Formula & Space group & System & Method & Remark & Result & observed \\
\hline
vanadium carbide & Cmcm & at the lattice parameters of VB & PBEsol+DMFT & - & maximum long-time d-shell magnetic moment in the paramagnetic phase 0.158 μ_B; maximum instantaneous local moment of a d shell 1.745 μ_B; effective mass enhancement 1.195 & - \\
Cd$_5$Mg$_2$Te$_7$ & R3m & - & MACE-MPA-0 (machine-learned potential) & without LO-TO splitting & highest optical phonon frequency at Γ 240 1/cm & - \\
Na4Y2ScInS8 & C2/m & - & TASK & - & lowest photon energy hν with α ≥ 10 μm⁻¹ 3.680 eV; optical reflectance for 589 nm light 14.94 %; refractive index at 589 nm 2.260; extinction coefficient at 589 nm 0.000; refractive index at 193 nm 2.081; extinction coefficient at 193 nm 0.997 & - \\
Sr$_3$Sb$_2$P & P$\bar{6}$2m & [1$\bar{1}$00], [11$\bar{2}$0] shear strain component = +2.4% & HSE06 hybrid DFT & - & calculated band gap 0.42 eV & - \\
Sc4As2PSe & P4/mmm & - & r2SCAN+rVV10 & doubtful: it includes the strain energy of another functional's geometry & ΔH$_f$ -1.74 eV/atom & - \\
C$_9$H$_7$P$_3$ & P$\bar{1}$ & under biaxial strain of +2% in the (001) plane & HSE06+D3 & - & calculated band gap 1.91 eV & - \\
ordered SnSe$_{0.625}$S$_{0.125}$Te$_{0.25}$ & F222 & - & r2SCAN meta-GGA & - & density ρ 6.002 g/cc; average nearest-neighbour interatomic distance 2.992 Å; length of lattice vector a 8.569 Å; unit-cell edge length b 12.18 Å; c-axis lattice parameter 17.31 Å; ⟨d$_{NN}$⟩ (Sn site, 6-fold coordination) 3.046 Å & - \\
N2O & Pnma & +3.38% shear strain between [001] and [100] & HSE06+D3 & - & average nearest-neighbour interatomic distance 1.146 Å; shortest N nearest-neighbour distance 1.124 Å; longest N bond length in the first coordination shell 1.188 Å & - \\
ReSSe & P3m1 & - & DFT-LDA & doubtful: it relaxed to a cell whose proportions differ from the given one's by over 8% & DOS near E$_F$ (about ±0.2 eV) 0.709 states/eV per atom & - \\
Ba2RuPbS6 & P4/mmm & at 3 GPa & DFT (PBEsol) & - & average volume per atom 23.3 A^3/atom & - \\
YbMnSb$_2$ & P4/nmm & spin spiral with a rotation angle of 90° & BLYP & 4f moments left out & DOS near E$_F$ (about ±0.4 eV) 0.689 states/eV per atom; maximum site-projected spin moment 3.441 μ_B; ΔE vs. the calculation with initially parallel spins 5.764 meV per Mn atom & YbMnSb2 (orthorhombic Pnma): ordered moment = 3.17 μB (single crystal, for Mn, single-crystal neutron diffraction) \\
ordered Ti$_5$Zn$_4$In$_{0.5}$Ga$_{0.5}$ & I4/mmm & - & HSE06 hybrid DFT & - & average volume per atom 15.8 A^3/atom & - \\
BaPdGa$_6$ & P4/mmm & under biaxial strain of +2% in the (001) plane & r2SCAN meta-GGA & - & calculated band gap 0.00 eV & - \\
RbCuAlF$_6$ & P312 & - & r2SCAN meta-GGA & - & ΔH$_f$ -3.00 eV/atom & - \\
C20H10I8O4 & P-1 & - & HSE06+D3(BJ) & doubtful & electron effective mass 2.36 m0 & - \\
Hf3FeRh2 & P4/mmm & - & AM05 & doubtful: it includes the strain energy of another functional's geometry & ΔH$_f$ -0.67 eV/atom & - \\